Computed values

Calculations on W replacing Si in akimotoite (MgSiO$_{3}$) [#148] (1 in 8) with HSE06 yield a calculated largest gap near E$_{F}$ of 3.332 eV, a calculated E$_{LUMO}$ − E$_{HOMO}$ of 1.757 eV, a total spin magnetic moment of the cell of 2 μ_B and a highest spin magnetic moment among all atomic sites of 1.545 μ_B. When undoped MgSiO3 (enstatite, Pbca) is measured, the band gap is 8.8 eV (300 K, normal-incidence specular reflectance).
Calculations on ZnCu$_{6}$Au$_{5}$ [#71] with HSE06 yield a DOS within ~0.4 eV of E$_{F}$ of 0.236 states/eV per atom.
With PBEsol, we obtain for the Co$_{4}$MnGe$_{6}$(001) surface [#121] (8.5 Å film) a DOS within ~0.2 eV of E$_{F}$ of 0.539 states/eV per atom, an electron spin polarization in an energy window around E$_{F}$ of 5.10 % and a highest spin magnetic moment among all atomic sites of 4.090 μ_B.
Calculations on Ni substituting for Co in V6MnCo [P4/mmm] (1 in 4) with HSE06 yield a substitutional energy of -0.14 eV.
With r2SCAN, we obtain for substitutional As on the Se site (As(Se)) (site 1 of 6) in Cs2ZnP2Se6 [P-1] (1 out of 24) (remark: doubtful: it includes the strain energy of another functional's geometry) a substitutional energy of 1.79 eV.
With PBEsol, we obtain for the CsO$_{3}$Br(11$\bar{2}$0) surface [#160] (16.1 Å film) a calculated minimum direct band gap of 4.097 eV.
With PBEsol, we obtain for a neutral Mg vacancy in MgPt3 [Pm-3m] (32-atom cell, Pt-rich) a ΔE$_{f}$ of 1.06 eV.
Calculations on Br replacing S (next to 2 Ag and 2 Pt) in AgPt$_{2}$S$_{4}$ [#10] (1 in 16) with HSE06 yield a calculated largest gap near E$_{F}$ of 0.593 eV and a calculated E$_{LUMO}$ − E$_{HOMO}$ of 0.000 eV.
Calculations on Nb replacing Ga in β-GaSe [#194] (1 in 16) with rMS-RPBEl yield a calculated largest gap near E$_{F}$ of 0.613 eV and a calculated E$_{LUMO}$ − E$_{HOMO}$ of 0.613 eV. In experiments on undoped GaSe (P63/mmc), the band gap is 2.0 eV.
With r2SCAN+rVV10, we obtain for Au replacing Al in alpha-AlTi$_{3}$C$_{2}$ (1 in 8) a substitutional energy of 0.27 eV.
With HSEsol, we obtain for the Pd$_{2}$SrSi$_{2}$(100) surface [#139] (8.5 Å film) an E$_{vac}$ − E$_{F}$ of 3.82 eV.
With PBEsol, we obtain for the Tl$_{3}$Yb(111) surface [#221] (8.2 Å film) a γ$_{surf}$ of 0.56 J/m^2.
Calculations on Pb substituting for Mg in MgAg2Zn [Fm-3m] (1 in 8) with r2SCAN yield a DOS within ~0.4 eV of E$_{F}$ of 0.249 states/eV per atom.
Calculations on the (100) surface of AuAsTe [C2/m] (17.7 Å film) with LDA (remark: doubtful: it includes the strain energy of another functional's geometry) yield a γ$_{surf}$ of 0.39 J/m^2.
Calculations on a neutral P-on-As antisite defect (site 1 of 2) in Y$_{8}$As$_{4}$PSe$_{3}$ [#166] (32-atom cell, from the pure elements) with HSE06 (remark: doubtful: it includes the strain energy of another functional's geometry) yield a ΔE$_{f}$ of -0.04 eV.
With r2SCAN, we obtain for CrMoRu6Al4 [Amm2] a DOS within ~0.4 eV of E$_{F}$ of 0.447 states/eV per atom, an electron spin polarization in an energy window around E$_{F}$ of 25.29 %, a highest spin magnetic moment among all atomic sites of 2.364 μ_B and a mixing energy relative to CrRu$_{3}$Al$_{2}$ and MoRu$_{3}$Al$_{2}$ in the Cmmm structure of -23.44 meV/atom.